Compound	Symmetry	Case	Method	Remark	Calculated energy gap [eV]	experiment
Ir$_{3}$Ni$_{3}$Ge$_{2}$Si	P$\bar{6}$2m	-	PBEsol	-	0.0	-
B20 RuGe	P2$_{1}$3	-	B3PW91	doubtful	1.0	band gap = 0.15 eV (B20 cubic, ceramic, electrical resistivity)
SnTiF6	Fm-3m	-	HSE06	-	4.1	-
BeZnS$_{2}$	P$\bar{4}$m2	+3% uniaxial strain along [001], other dimensions held	DD-r2SCANH	-	4.6	-